Q: What does DFT-r2SCAN give for CrV3O9 in C2/c?
A: The formation energy is -2.5 eV atom⁻¹.

Task: estimate the DFT-r2SCAN result for MnGa6 in P21/m.
Answer: net magnetic moment μ 0.0 Bohr magnetons per atom

Task: estimate the DFT-r2SCAN result for ThMg35B72 in P6/mmm.
Answer: net magnetic moment μ 0.0 Bohr magnetons per atom

Task: estimate the DFT-r2SCAN result for Ba6Zn6Ge6O23(O2) in P1.
Answer: computed VBM–CBM gap 3.4 eV

Task: estimate the DFT-r2SCAN result for Pd5Ge3 in C2/c.
Answer: bulk modulus B 148 GPa

Task: estimate the r²SCAN+rVV10 result for SrCa2GeI2 in C2/m.
Answer: average volume per atom 35 Å³/atom

Task: estimate the DFT-HSE06 result for RbAgTe in Pmma.
Answer: computed VBM–CBM gap 2.0 eV

Task: estimate the DFT-r2SCAN result for a Hf5Sb3(0001) slab in P63/mcm.
Answer: surface formation energy 1.1 J/m2

Q: What does r²SCAN+rVV10 give for SrEr2Se4 in Pnma (remark: 4f moments left out)?
A: The net magnetic moment μ is 0.0 Bohr magnetons per atom.

Task: estimate the DFT-r2SCAN result for LiCu4Mg5(SO4)5F5 in P-1.
Answer: average volume per atom 12 Å³/atom

Task: estimate the DFT-r2SCAN result for BaHf6N9 in P-1.
Answer: bulk modulus B 113 GPa

Q: What does DFT-r2SCAN give for a Sr5H2Si2O8(001) slab in P21/c (remark: may be polar)?
A: The surface formation energy is 1.2 J/m2.

Q: What does G0W0@r²SCAN give for Si2BP in I-42d?
A: The computed minimum direct band gap (G0W0+SOC) is 1.07 eV and the computed energy of the minimum direct gap above Eg in G₀W₀ with SO coupling is 0.00 eV.

Q: What does the study of doping limits (r²SCAN, against HSE06's band edges) give for Mg6Se5S in C2/m?
A: The n-type Fermi-level pinning position below the conduction band edge is -0.21 eV and the p-type doping limit above the VBM is -0.01 eV.

Task: estimate the DFT-HSE06 result for NbSeF9 in R3.
Answer: computed VBM–CBM gap 7.0 eV

Task: estimate the DFT-HSE06 result for VO2(M1) in P21/c.
Answer: computed VBM–CBM gap 1.2 eV
Experimentally, it has a band gap of 0.6 eV (monoclinic M1).

Q: What does DFT-HSE06 give for BiMg2AlO6 in R3?
A: The computed VBM–CBM gap is 3.5 eV.

Task: estimate the DFT-HSE06 result for In5RhTe3O18 in C2.
Answer: computed VBM–CBM gap 2.2 eV

Q: What does r²SCAN+D4 give for the (0001) surface of As7P in R3m?
A: The surface formation energy is 0.2 J/m2.

Q: What does HSE06 with spin-orbit coupling give for LaInAs2 in P3m1?
A: The HSE06 direct–fundamental gap difference including SOC is 0.00 eV and the HSE06 energy gap without minus with spin-orbit interaction is 0.10 eV.

Task: estimate the DFT-r2SCAN result for Ir in P-3m1.
Answer: weighted surface energy of the Wulff shape 2.60 J/m2, flatness of the equilibrium crystal habit 1.08, Wulff shape elongation 1, sphericity of the Wulff shape 0.91 and formation energy ΔEf for a 5 nm crystallite 0.318 eV atom⁻¹

Q: What does DFT-r2SCAN give for a neutral O vacancy in ErY2CuO6 in P-1 (O-rich)?
A: The defect formation energy is 2.2 eV.

Task: estimate the r²SCANh result for Cu16Mg7PtSi8Se24S8 in Cm.
Answer: computed energy gap including spin-orbit interaction 0.85 eV, theoretical density 4.66 g/cm3 and energy above the lowest-energy combination of other phases 31 meV/atom

Task: estimate the DFT-r2SCAN result for the (111) surface of YTaN2 in Pnma.
Answer: surface formation energy 1.8 J/m2